B2 NbRu in Pm-3m by PBE → volume per atom 15.9 Å³ per atom; vs observed: volume = 16.14 Å³/atom (diffraction)
AlInCu₂O₄ in P3̄m1, trigonal, in the Cu₂GaAlO₄ lattice by r2SCAN+rVV10 (remark: doubtful) → directionally averaged hole effective mass (harmonic mean) 0.893 m0
ZrBaGe₂ in Pmn2₁, orthorhombic, -1% strain applied along the [010] axis by MACE-MPA-0 (machine-learned potential) → volume per atom 24.7 Å³ per atom
zinc-blende aluminum phosphide in F4̄3m, cubic by PBE+D3(BJ) → calculated direct gap Eg,dir 3.320 eV; vs observed: smallest direct gap = 3.62 eV (zincblende, 298 K)
Ga₂InP₃ in Imm2, orthorhombic, under 1 GPa by PET-MAD-S 1.6 (machine-learned potential) → Voigt–Reuss–Hill shear modulus 42.89 GPa, E_Hill 108.7 GPa, VRH Poisson's ratio 0.267, longitudinal sound speed in the polycrystalline material 5.511 km s⁻¹, transverse acoustic velocity vT in polycrystalline form 3.108 km s⁻¹, Debye temperature (elastic) 369.4 K
AlInO₃ in Cm, monoclinic by MACE-MPA-0 (machine-learned potential) → Voigt–Reuss–Hill shear modulus 39.03 GPa, E_Hill 102.1 GPa, VRH Poisson's ratio 0.308, longitudinal sound speed in the polycrystalline material 5.133 km s⁻¹, transverse acoustic velocity vT in polycrystalline form 2.702 km s⁻¹, Debye temperature (elastic) 395.2 K
Sr2TiMnO6 in P4/mmm by PBEsol (remark: not the ground state) → largest atomic spin magnetic moment 2.589 Bohr magnetons
Mg3Zn5Te8 in Pmm2, Pmm2 order with 58% unlike pairs by PBEsol → volume per atom 29.9 Å³ per atom
aluminum nitride, nanosheet, isotropic in-plane strain of +0.8% by PBE → strain-induced change in total energy 3.165 meV/atom, average in-plane stress (tensile positive) 1.605 N/m
CsNaF2 in R-3m by r2SCAN → effective mass of electrons 0.45 m0
GeSi₃C₃Sn in P3m1, trigonal, +0.8% strain applied along the [112̄0] axis by PBE → a-axis lattice constant 3.404 Å, unit cell dimension c 11.39 Å, density ρ 4.504 g/cm3, average nearest-neighbor distance 1.969 Å, shortest Sn nearest-neighbour distance 2.135 Å, longest Sn bond length in the first coordination shell 2.137 Å
FeV₃Si₄ in R3, rhombohedral, in the Mn₃FeSi₄ lattice by PBEsol → average nearest-neighbor distance 2.270 Å, V-site bond length averaged over the 13 nearest neighbours 2.549 Å